{"compound": "silver tin telluride (Ag₃SnTe₃)", "space_group": "P2₁/c, no. 14", "method": "HSEsol", "cell volume per atom [Å^3/atom]": 29.8}
{"compound": "chromium carbide (Cr₂₃C₆)", "space_group": "Fm3̄m, no. 225", "method": "DFT (r2SCAN)", "cell volume per atom [Å^3/atom]": 10.6, "experimental value": "volume 10.41 Å³/atom (diffraction)"}
{"compound": "zirconium aluminum silicide (Zr₂AlSi₂)", "space_group": "Immm, no. 71", "method": "DFT (r2SCAN)", "cell volume per atom [Å^3/atom]": 17.2}
{"compound": "ScFeCo₂ intermetallic", "space_group": "R3̄m, no. 166", "method": "DFT (r2SCAN)", "cell volume per atom [Å^3/atom]": 13.6}
{"compound": "scandium bismuth telluride (Sc₄Bi₃Te)", "space_group": "Cmmm, no. 65", "method": "r²SCAN+rVV10", "cell volume per atom [Å^3/atom]": 26.4}
{"compound": "T2-MgAl₂C₂", "method": "hybrid DFT (HSE06)", "cell volume per atom [Å^3/atom]": 11.3, "experimental value": "volume 11.49 Å³/atom (298 K, diffraction)"}
{"compound": "sodium actinium sulfide (NaAcS₂)", "space_group": "R3̄m, no. 166", "method": "DFT (r2SCAN)", "cell volume per atom [Å^3/atom]": 27.5}
{"compound": "indium selenide (In₁₁Se₁₆)", "space_group": "P4̄m2, no. 115", "method": "DFT (r2SCAN)", "cell volume per atom [Å^3/atom]": 27.6}
{"compound": "NbO2", "space_group": "P21/c", "method": "r²SCAN+rVV10", "cell volume per atom [Å^3/atom]": 11.6, "experimental value": "NbO2 (I41/a): volume 11.71 Å³/atom (diffraction)"}
{"compound": "CsSbF6", "space_group": "R-3", "method": "optB86b-vdW", "cell volume per atom [Å^3/atom]": 18.0, "experimental value": "volume 18.62 Å³/atom (diffraction)"}
{"compound": "HgIn₄As₄Se", "space_group": "R3m, no. 160", "method": "hybrid DFT (HSE06)", "cell volume per atom [Å^3/atom]": 28.7}
{"compound": "Ti2MoIn", "space_group": "P4/mmm", "method": "DFT (r2SCAN)", "cell volume per atom [Å^3/atom]": 17.4}
{"compound": "brucite-type Cd(OH)₂", "method": "r²SCAN+D4", "cell volume per atom [Å^3/atom]": 9.8, "experimental value": "Cd(OH)2 (Cm): volume 9.85 Å³/atom (diffraction)"}
{"compound": "titanium cadmium nitride (Ti₂CdN)", "space_group": "P6₃/mmc, no. 194", "method": "DFT (r2SCAN)", "cell volume per atom [Å^3/atom]": 14.2}
{"compound": "Mg₃Ag₃Ga₈ intermetallic", "space_group": "Pm3̄m, no. 221", "method": "DFT (r2SCAN)", "cell volume per atom [Å^3/atom]": 19.4}
{"compound": "ordered Sc₄.₅Al₁.₅N", "space_group": "P3̄m1, no. 164", "method": "DFT (r2SCAN)", "cell volume per atom [Å^3/atom]": 18.5}